DFT results

crystal; symmetry; case; functional; remark; result; experiment
triclinic Li4(C6H4BO3)(C6H4O3N)3·4H2O; P1; -; r2SCAN+D4; -; ΔE_f -0.6 eV per atom; -
orthorhombic ordered Ba0.75Sr2.25BiBr3; Pmmm; -; HSE06; -; net spin moment 0.0 μB per atom; -
rhombohedral SrSnTe2 (strontium tin telluride); R-3m; -; HSE06 with spin-orbit coupling; -; calculated E_g 1.5 eV; -
AuAl; P212121; -; r²SCAN; -; "ρ 10.76 g cm⁻³; atomisation energy per atom 3.88 eV per atom; DOS at the Fermi level 0.222 per eV per atom"; AuAl (distorted MnP (B31) type, P21/m): density = 11 g/cm³ (X-ray density, Guinier X-ray diffraction)
Zr3Co39Ga38; P4/m; -; r²SCAN; -; "ρ 8.97 g cm⁻³; energy relative to the most stable decomposition products 43 meV/atom; atomisation energy per atom 4.06 eV per atom; DOS at the Fermi level 0.31 per eV per atom"; -
trigonal SrBi2O6 (strontium bismuth oxide); P-31m; -; r2SCAN+rVV10; -; net spin moment 0.0 μB per atom; -
GaTi2VO8; Pc; (010) surface; r2SCAN+rVV10; -; "electron affinity (semilocal DFT) 6.60 eV; semilocal IP 8.61 eV"; -
hexagonal NaPd7 intermetallic; P63/mmc; -; r²SCAN; the magnetic order is undecided; net spin moment 0.3 μB per atom; -
rhombohedral Ca2In(OH)S3(0001) surface; R-3m; -; HSE06, as a correction to r2SCAN+rVV10; -; "IP (HSE06, most stable facet) 7.54 eV; electron affinity χ calculated with HSE06 4.49 eV"; -
orthorhombic HfPd4PtAu4 intermetallic; Cmmm; -; r²SCAN; -; "shear modulus of elasticity 53 GPa; Young's modulus 145 GPa"; -
orthorhombic KGd(CO3)2; Pmc21; -; HSE06; -; calculated direct band gap 5.61 eV; -
YCo; Pm-3m; -; r²SCAN; -; "maximum local magnetic moment 1.44 Bohr magnetons; net magnetization 0.00 T; absolute value of the spin polarization at E_F 0.00 %; energy change from FM to the most stable non-FM ordering -19 meV per magnetic atom"; YCo (amorphous): saturation moment per atom = 0.3 μB (film, 4.2 K)
orthorhombic NaMn2FeO6 (sodium manganese iron oxide); Pnma; -; PBE0; -; calculated E_g 3.5 eV; -
BaAcS2; R-3m; -; r²SCAN; -; "shear modulus of elasticity 33 GPa; Young's modulus 83 GPa"; -
orthorhombic SrCa2CuZn2Si3(302) surface; Cmcm; -; LDA; -; vacuum work function 3.9 eV; -
orthorhombic Cu2Mg2(SO4)3; Pbcn; -; r²SCAN; -; "hole self-trapping energy 0.99 eV; hole polaron level above the VBM 2.06 eV"; -
rhombohedral MgPdO3 (magnesium palladium oxide); R-3; -; r2SCAN+rVV10; -; ΔE_f -1.5 eV per atom; -
trigonal Ag3CdAl2 intermetallic; P3m1; -; r²SCAN; -; net spin moment 0.0 μB per atom; -
monoclinic MnFe6Al3 intermetallic; P21/m; -; r²SCAN; -; "shear modulus of elasticity 67 GPa; Young's modulus 171 GPa"; -
GaSiSe; R-3m; -; HSE06; -; "calculated direct band gap 1.53 eV; calculated SOC-corrected band gap 1.51 eV"; -
orthorhombic CdTe (cadmium telluride); Pnnm; antimony incorporated on the tellurium sublattice (Sb_Te); the study of a defect (r2SCAN+rVV10, against HSE06's band edges, with one trapped carrier's self-interaction removed); -; defect formation energy for a midgap Fermi level, minimized over the allowed atomic chemical potentials 0.58 eV; -
Hf4AsN4Te; P-3m1; -; r²SCAN; -; "shear modulus of elasticity 65 GPa; Young's modulus 169 GPa"; -
orthorhombic GaSiHSe; Pnma; -; r²SCAN; -; "ρ 3.72 g cm⁻³; atomisation energy per atom 3.40 eV per atom"; -
LiMg3InO5; Cmcm; -; r2SCAN+rVV10; -; "shear modulus of elasticity 111 GPa; Young's modulus 270 GPa"; -
cubic TbCu4Cd intermetallic; F-43m; -; r²SCAN; -; mean atomic volume 15 A^3/atom; -
MoO3; P-62m; -; HSE06; -; calculated direct band gap 3.65 eV; MoO3 (orthorhombic alpha-MoO3, Pnma): smallest direct gap = 3.2 eV (nanostructure, diffuse reflectance spectroscopy)
orthorhombic CaAgTlIn intermetallic; Pnma; -; r²SCAN; -; "shear modulus of elasticity 24 GPa; Young's modulus 61 GPa"; -
triclinic Ca8AlV3O16 (calcium aluminum vanadium oxide); P-1; -; r2SCAN+U; -; "shear modulus of elasticity 57 GPa; Young's modulus 152 GPa"; -
RbInO2; Pbca; -; the study of doping limits (r2SCAN, against HSE06's band edges); -; p-type doping limit above the VBM 0.98 eV; -
tetragonal FeNi8Ga3 intermetallic; P4/mmm; -; r²SCAN; -; "ρ 9.04 g cm⁻³; energy relative to the most stable decomposition products 26 meV/atom; atomisation energy per atom 4.46 eV per atom; DOS at the Fermi level 0.53 per eV per atom"; -
ReCo2Ni2; C2/m; -; r²SCAN; -; "ρ 12.39 g cm⁻³; energy relative to the most stable decomposition products 121 meV/atom; atomisation energy per atom 5.19 eV per atom; DOS at the Fermi level 0.64 per eV per atom"; -
Ac3Sb2N; Pnma; (111) surface; r²SCAN; -; γ_surf 0.7 J m⁻²; -